- tetragonal CaCdPF (#129): SevenNet-l3i5 (machine-learned potential) (remark: doubtful: it includes the strain energy of another functional's geometry) formation enthalpy -1.73 eV/atom
- Th5Sn3 (P63/mcm): AM05 calculated E_gap 0.00 eV
- Ti (Im-3m): RPBE D(E) averaged from about 0.2 eV below to about 0.2 eV above E_F 2.175 states/eV per atom, average Fermi velocity 3.111 10⁵ m/s
- ThRu2 (Fd-3m), +1% biaxial strain in the (001) plane: CHGNet 0.3.0 (machine-learned potential) total energy per atom referenced to zero strain -0.126 meV/atom, average in-plane stress (tensile positive) -0.114 GPa
- ZrTiV2Si4 (Pmmm): PBE D(E) averaged from about 0.2 eV below to about 0.2 eV above E_F 0.561 states/eV per atom
- monoclinic NaSnFe2F9 (#15): r2SCAN maximum spin magnetic moment on a single atom 4.260 μB
- LiMnOS (R3m), at 8 GPa: PBEsol calculated E_gap 0.00 eV
- ThCrSe3 (Cmcm): PBEsol D(E) averaged from about 0.2 eV below to about 0.2 eV above E_F 0.554 states/eV per atom, spin polarization P close to the Fermi level 58.17 %, maximum spin magnetic moment on a single atom 2.959 μB
- tetragonal FeCoPt (#107), in the unit cell of FeCoNi: PBEsol D(E) averaged from about 0.2 eV below to about 0.2 eV above E_F 1.466 states/eV per atom, average Fermi velocity 2.975 10⁵ m/s, spin polarization P close to the Fermi level 32.27 %, maximum spin magnetic moment on a single atom 1.672 μB
- orthorhombic ordered MgCuSi0.5Ge0.5O4 (#44), +3.6% (100) biaxial strain: PBEsol (remark: doubtful) total energy per atom referenced to zero strain 23.93 meV/atom
- trigonal Na3ClI2 (#164), (0001) plane strained biaxially by +3%, remaining dimensions unchanged: PBE (remark: without LO-TO splitting) highest Γ-point phonon frequency 174 cm⁻¹
- trigonal ordered MoS0.25Se1.75 (#156), (0001) plane strained biaxially by -3.6%, remaining dimensions unchanged: HSE06@PBE calculated min. direct gap 1.796 eV
- SiS2-type beryllium chloride: rVV10 electron effective mass m* 0.63 m_0
- Mo3Mn3Sn2 (Pm): LDA volume per atom 14.4 Å³/atom
- ilmenite-type SnMnO3: PBE+U (remark: not the ground state) net magnetization 1.00 μB per atom
- orthorhombic Ta2Se5 (#25): PBE D(E) averaged from about 0.4 eV below to about 0.4 eV above E_F 0.418 states/eV per atom
- tetragonal Hf2CN (#123): SevenNet-l3i5 (machine-learned potential) shear modulus (VRH average) 152.7 GPa, Hill Young's modulus E_H 382.9 GPa, C11 444.4 GPa, C12 186.9 GPa, C13 134.7 GPa, C33 534.2 GPa
- In2GaN3 (P3m1): PBEsol+D3(BJ) (remark: doubtful: it includes the strain energy of another functional's geometry) formation enthalpy -0.17 eV/atom
- VNiSi (F-43m): WC net magnetization 0.29 μB per atom
- cubic KLaHf2O6 (#225): PBEsol volume per atom 13.6 Å³/atom
- lanarkite (Pb2SO5): r2SCAN volume per atom 15.7 Å³/atom [observed: volume = 15.61 Å³/atom (diffraction)]
- hexagonal ordered CoNiSi0.5Ge0.5 (#187): PET-OMat-S (machine-learned potential) (remark: without LO-TO splitting) highest Γ-point phonon frequency 372 cm⁻¹
- hexagonal ordered FeS0.5Se0.5 (#187), at 4 GPa: PBEsol D(E) averaged from about 0.2 eV below to about 0.2 eV above E_F 0.948 states/eV per atom, average Fermi velocity 2.675 10⁵ m/s
- hexagonal La2YAlO6 (#187): r2SCAN (remark: doubtful) electron effective mass m* 0.80 m_0
- trigonal ordered Ge0.5Sn0.5VC (#156): MACE-MPA-0 (machine-learned potential) shear modulus (VRH average) 26.82 GPa, Hill Young's modulus E_H 74.15 GPa, C11 156.5 GPa, C12 105.3 GPa, C13 80.72 GPa, C33 119.2 GPa
- tetragonal Ni5Cd4Ga (#83): r2SCAN formation enthalpy -0.04 eV/atom
- cubic germanium telluride (GeTe) (#216): rVV10 D(E) averaged from about 0.2 eV below to about 0.2 eV above E_F 0.219 states/eV per atom, average Fermi velocity 3.596 10⁵ m/s, energy relative to the rock-salt phase 254.2 meV/atom
- hexagonal molybdenum diboride (MoB2) (#191), in the unit cell of MnB2: PBEsol D(E) averaged from about 0.4 eV below to about 0.4 eV above E_F 0.389 states/eV per atom
- BaTiS3 (R3m): PBE electron effective mass m* 0.63 m_0
- trigonal Mo3RuCo2Si3 (#156): PET-OMat-S (machine-learned potential) formation enthalpy -0.07 eV/atom
- WNbS2Te2, isolated sheet: PBEsol formation enthalpy -0.57 eV/atom
- ZrPtS4, isolated sheet, ε = +1.6% along the shortest lattice translation, zero transverse strain: PBE electron affinity 5.26 eV